First-principles data

* SrCaZr2O6 (P4/mmm): DFT-PBEsol volume 14 Å³ per atom
* rubidium tungsten chloride Rb2WCl6 (No. 225): DFT-r2SCAN volume 27 Å³ per atom [experimental value: volume 27.42 Å³/atom (293 K, diffraction)]
* FeB-type HfSi (Pnma): MACE-MPA-0 (machine-learned potential) volume 17 Å³ per atom [experimental value: volume 16.97 Å³/atom (diffraction)]
* As2GaIn2P (No. 119): DFT-PBE volume 27 Å³ per atom